Calculated properties

| formula | space group | system | functional | remark | result | observed |
|---|---|---|---|---|---|---|
| cubic Ho4Sb3Te | Pm-3m | - | phonons alone in r2SCAN, at 300 K | - | electron MFP at 300 K from r²SCAN 14.5 nm | - |
| Ca4Bi2O9 | P-3c1 | - | hybrid DFT (HSE06) | - | calculated direct gap E_g^dir 3.21 eV | - |
| Co7Ir | P-6m2 | - | DFT (r2SCAN) | - | magnetization M 1.65 μ_B/atom | - |
| rhombohedral Sr3Sc4O9 | R3 | - | r2SCAN, harmonic | - | lowest Γ-point optical phonon frequency (r2SCAN, negative if imaginary) 41 cm^-1; highest Γ-point phonon frequency without LO-TO splitting (r2SCAN) 732 cm^-1; lowest cell-doubling phonon frequency (r2SCAN, negative if imaginary) -16 cm^-1; largest imaginary phonon frequency (r2SCAN, given as negative, 0 if none) -16 cm^-1; max. phonon freq. (r2SCAN) 732 cm^-1 | - |
| orthorhombic LiPrIn2 | Cmcm | - | r2SCAN+rVV10 | - | V/N 24.6 Å3/atom | - |
| monoclinic Na2ZnPtO4 | P2/m | - | hybrid DFT (HSE06) | - | 300 K lattice thermal conductivity (LTC) along a from the Peierls–Boltzmann equation using HSE06 6.23 W/m·K; HSE06 phonon thermal conductivity in the b direction at 300 K from Boltzmann transport theory 15.16 W/m·K; lattice thermal conductivity along the c axis at 300 K (BTE, HSE06) 4.44 W/m·K; phonon mean-free-path at a normalised accumulated thermal conductivity of 0.5 at 300 K (Peierls–Boltzmann equation, HSE06) 19.2 nm; isotropic average of κ_l at 300 K in the absence of isotopic disorder (HSE06 Boltzmann transport calculation) 8.65 W/m·K; four-phonon scattering fraction for heat-carrying phonons at 300 K (BTE, HSE06) 11.3 % | - |
| orthorhombic Ta3O7F | Cmmm | - | r2SCANh | without LO-TO splitting | top zone-centre optical mode 909 cm^-1 | - |
| PbSnTe2 | R-3m | - | r2SCAN+rVV10 | - | phononic thermal conductivity κ_ph parallel to the crystallographic a axis at 300 K from the BTE at the r2SCAN level 1.15 W/m·K; b-axis κ_l at T = 300 K obtained by solving the BTE with the r²SCAN functional 1.15 W/m·K; c-axis κ_lat at 300 K from first-principles Boltzmann transport (r²SCAN) 1.11 W/m·K; mean free path above which phonons carry half of the heat at 300 K (Boltzmann transport, r²SCAN) 3.0 nm; isotopically pure average lattice thermal conductivity at 300 K (r2SCAN, BTE) 1.14 W/m·K; proportion of heat-carrying phonon scattering due to four-phonon interactions in an r2SCAN BTE calculation at 300 K 19.3 % | Pb0.5Sn0.5Te (alloy, Fm-3m): thermal conductivity 0.77 W/(m K) (295 K, less the electrons' part) |
| orthorhombic Rb2Cu2SnTe4 | Fmm2 | - | Boltzmann equation in the hybrid HSE06 | - | relative weight of the Wigner coherence term in κ_lat at 300 K (BTE with the HSE06 hybrid functional) 19.98 %; max-to-min anisotropy ratio of the phonon thermal conductivity at 300 K from HSE06 BTE calculations 3.05; lattice thermal conductivity along the least conductive direction at 300 K (BTE, HSE06) 0.29 W/m·K; mean relative phonon linewidth at 300 K (HSE06) 7.9 %; average lattice thermal conductivity at 300 K (HSE06) 0.605 W/m·K | - |
| orthorhombic SrIrIn2 | Cmcm | - | r2SCAN+rVV10 | - | mass density 8.89 g cm⁻³; energy above the convex hull of competing phases -30 meV per atom; atomisation energy per atom 4.22 eV atom⁻¹; density of states at the Fermi level 0.48 per eV per atom | - |
| monoclinic MgGeO3 | C2/c | temperature: 300 | Boltzmann equation in PET-MAD, on a structure that the potential relaxed and DFT didn't | - | coherence fraction κ_C/κ_L at 300 K (MLIP, BTE) 3.99 %; proportion of heat-carrying phonon scattering due to 4-phonon interactions at 300 K (Peierls-Boltzmann equation, machine-learning force field) 2.8 %; MFP below which phonons contribute 50% of κ_lat at 300 K (ML potential, BTE) 60.8 nm; 300 K lattice thermal conductivity (LTC) along a from the Peierls–Boltzmann equation using a machine-learned potential 10.10 W/m·K; BTE-calculated LTC along the b axis at 300 K using a machine-learning force field (MLFF) 9.19 W/m·K; c-axis lattice thermal conductivity at 300 K from the Boltzmann transport equation with a machine-learned potential 16.99 W/m·K | - |
| L21 Ru2FeSi | - | - | DFT (r2SCAN) | - | width of the spectral range with hyperbolic behavior 0.00 eV; chroma C* 4; L* 78; a* (CIE 1976 L*a*b*) 2; CIE b* -4; minimum plasma energy over polarizations 4.65 eV | - |
| orthorhombic BaRhCd | Pnma | (101) facet | DFT (r2SCAN) | - | workfunction 2.24 eV | - |
| CuAu-ordered Ga2SbAs | P-4m2 | - | HSEsol | - | E_form -0.30 eV atom⁻¹ | - |
| cubic CdSc2Se4 | Fd-3m | - | r2SCAN+rVV10 | - | E_form -1.62 eV atom⁻¹ | - |
| CdInSbTe | Pmn21 | - | DFT (r2SCAN) | - | electronic contribution to the dielectric constant from r2SCAN 10.60 | - |
| tetragonal SnGe2O6 | P4_2/mnm | (100) facet | r2SCAN+rVV10 | - | E_surf 1.44 J/m² | - |
| MgTa2N3 | P63/mcm | - | DFT (r2SCAN) | - | magnetization M 0.00 μ_B/atom | - |
| orthorhombic InSnBi | Pnma | - | r2SCAN+rVV10 | - | unscreened plasma frequency along a 5.90 eV; b-axis plasma frequency 6.67 eV; intraband plasma frequency for c-axis polarisation 5.40 eV; ħω_p (largest principal component) 6.67 eV | - |
| scheelite-type CaMoO4 | I4_1/a | - | DFT (r2SCAN) | - | calculated Kane energy at the minimum direct band gap 0.00 eV; calculated absorption onset offset E_onset − E_g 0.29 eV | - |
| orthorhombic Y3GaO6 | Cmc2_1 | - | r2SCAN+rVV10 | - | phononic thermal conductivity κ_ph parallel to the crystallographic a axis at 300 K from the BTE at the r2SCAN level 6.52 W/m·K; b-axis κ_l at T = 300 K obtained by solving the BTE with the r²SCAN functional 5.22 W/m·K; c-axis κ_lat at 300 K from first-principles Boltzmann transport (r²SCAN) 8.33 W/m·K; mean free path above which phonons carry half of the heat at 300 K (Boltzmann transport, r²SCAN) 59.6 nm; isotopically pure average lattice thermal conductivity at 300 K (r2SCAN, BTE) 6.70 W/m·K; proportion of heat-carrying phonon scattering due to four-phonon interactions in an r2SCAN BTE calculation at 300 K 4.1 % | - |
| cubic Sr3BiO | Pm-3m | - | Eliashberg theory (on r2SCAN's linear response, with PBEsol's spin-orbit correction) | - | Sommerfeld coefficient γ (r2SCAN, SOC-corrected where applicable) 8.79 mJ/(mol K²); T_c (anisotropic Eliashberg, r2SCAN, any SOC correction included) 0.3 K; electron-phonon interaction constant λ 0.40; isotropic Migdal–Eliashberg critical temperature 0.2 K; r2SCAN London penetration depth λ_L in the clean limit, including any SOC correction 65 nm; coherence length ξ of the defect-free superconductor from r2SCAN, with any correction for spin-orbit interaction 2681 nm | - |
| Mg2AgIn | Fm-3m | - | DFT (r2SCAN) | - | mass density 5.61 g cm⁻³; energy above the convex hull of competing phases 38 meV per atom; atomisation energy per atom 2.31 eV atom⁻¹; density of states at the Fermi level 0.30 per eV per atom | - |
| orthorhombic SrYGa3O7 | Cmm2 | element: O, site: O1 | the Bethe-Salpeter equation for an X-ray absorption spectrum (on r2SCAN's bands) | - | BSE-calculated cross-section σ at the first peak of the oxygen K-edge NEXAFS spectrum 1.46 Mb | - |
| rhombohedral Nb3Mo3Al2 | R32 | - | DFT (r2SCAN) | - | magnetization M 0.00 μ_B/atom | - |
| Zn5Te4S | Imm2 | - | strained cells' levels (r2SCAN, without spin-orbit coupling) | - | hole deformation potential 2.7 eV | - |
| Cu2MgSiSe4 | Pmn21 | - | strained cells' levels (r2SCAN, without spin-orbit coupling) | - | conduction-band deformation potential 5.9 eV | - |
| tetragonal Fe2CoPt4Cu | P4mm | (103) facet | DFT (r2SCAN) | - | E_surf 1.94 J/m² | - |
| tetragonal Mg3ZnTe4 | I-42m | (102) facet | DFT (r2SCAN) | - | E_surf 0.36 J/m² | - |
| orthorhombic LiRhTiO4 | Imma | (211) facet | DFT (r2SCAN) | may be polar | E_surf 1.41 J/m² | - |
| monoclinic BiBO3 | P2_1/c | - | MPB, on r2SCAN with the gap of HSE06 | - | smallest centre-to-centre separation of a waveguide pair at λ = 532 nm 868 nm | - |
| rhombohedral Sc3Ti5N8 | R-3m | - | DFT (r2SCAN) | - | mass density 5.01 g cm⁻³; energy above the convex hull of competing phases 8 meV per atom; atomisation energy per atom 6.64 eV atom⁻¹; density of states at the Fermi level 0.36 per eV per atom | - |